Calculated properties

YCu4Al8 in I4/mmm, -3% uniaxial strain along [110] by PET-OMAD-S (machine-learned potential) → volume 14.7 Å³ per atom
Nb2CAl MAX phase by DFT-PBEsol → lowest q = 0 optical phonon frequency ν_opt (minus sign if imaginary) 84.56 cm^-1
orthorhombic vanadium pentoxide in Pmmn by PBE+D3(BJ) (remark: doubtful) → unit-cell parameter c 4.404 angstrom [measured: a = 3.545, b = 11.498, c = 4.345 Å (diffraction, on the paper's own axes)]
tetragonal CdFeF4 in I4/mcm by DFT-r2SCAN → largest on-site spin moment 3.710 μ_B
tetragonal Mg3ZnS2Se2 in I4/mmm, +0.75% uniaxial strain parallel to [100] by DFT-PBE → volume 19.1 Å³ per atom
tetragonal PbTiO2S in P4mm, external pressure of 5 GPa by DFT-PBE → ΔV/V -5.424 %
In5Al2N7 in C2 by PBE0@PBE → calculated Eg^dir 2.139 eV
orthorhombic La2LuAl3O9 in Cmmm, external pressure of 6 GPa by DFT-r2SCAN → cell parameter a 5.253 angstrom, b lattice parameter 15.73 angstrom, unit-cell parameter c 3.708 angstrom, calculated density 7.345 g/cc, average distance from each atom to its closest neighbor 1.998 angstrom
tetragonal Cd2HfPbO6 in I4/m by DFT-PBE → calculated density 8.574 g/cc, average distance from each atom to its closest neighbor 2.141 angstrom, cell parameter a 5.797 angstrom, unit-cell parameter c 8.144 angstrom, mean Pb-site bond distance (CN = 6) 2.169 angstrom
rhombohedral scandium in R-3m, (0001) in-plane biaxial strain of +1% by DFT-PBEsol → cell parameter a 3.288 angstrom, unit-cell parameter c 23.00 angstrom, calculated density 3.120 g/cc, average distance from each atom to its closest neighbor 3.169 angstrom, shortest bond length from Sc to its first coordination sphere 3.156 angstrom, longest Sc–X distance (X = first-shell neighbor) 3.288 angstrom [measured: unstrained Sc (hcp, P63/mmc): density 2.992 g/cm³ (293 K, X-ray)]
monoclinic In3AlSb4 in Cm, ordered Cm structure with 42% unlike-atom pairs by PET-OMAD-S (machine-learned potential) → volume 33.1 Å³ per atom
triclinic TbErFe2O6 in P1 by PBE+U → volume 12.8 Å³ per atom
Fe2Ni3 in P-3m1, -1.5% biaxial strain in the (0001) plane by WC → D(E) averaged from about 0.2 eV below to about 0.2 eV above EF 1.201 states/eV per atom, spin polarisation in the vicinity of the Fermi level -51.56 %, largest on-site spin moment 2.424 μ_B
orthorhombic GaAl2N3 in C222 by DFT-r2SCAN → harmonic average of the effective mass of holes over crystal directions 0.639 m0
Ta2Si3C4Ge in P3m1 by DFT-PBE → calculated energy band gap 0.00 eV
rhombohedral SnPbSi6 in R3m, at the lattice parameters of SnGeSi6 by PET-MAD-S 1.6 (machine-learned potential) → K0 96 GPa